{"compound": "WS₂", "space_group": "P2₁/c", "measured": "WS2 (R3m): volume 17.74 Å³/atom (diffraction)", "method": "GFN1-xTB (tight binding)", "cell volume per atom [Å3/atom]": 17}
{"compound": "InGaAs2", "space_group": "P3m1", "method": "PET-OMat-S (machine-learned potential)", "minimum optical phonon frequency ω_min at the Γ point (imaginary modes negative) [cm^-1]": 43.17}
{"compound": "CsSnBr2I", "space_group": "Amm2", "system": "-2% uniaxial strain along [001]", "method": "PBE+D3(BJ)", "cell volume per atom [Å3/atom]": 42}
{"compound": "InNbO4", "space_group": "I-4m2", "measured": "InNbO4 (P2/c): volume 11.96 Å³/atom (diffraction)", "method": "DFT-PBEsol", "cell volume per atom [Å3/atom]": 14}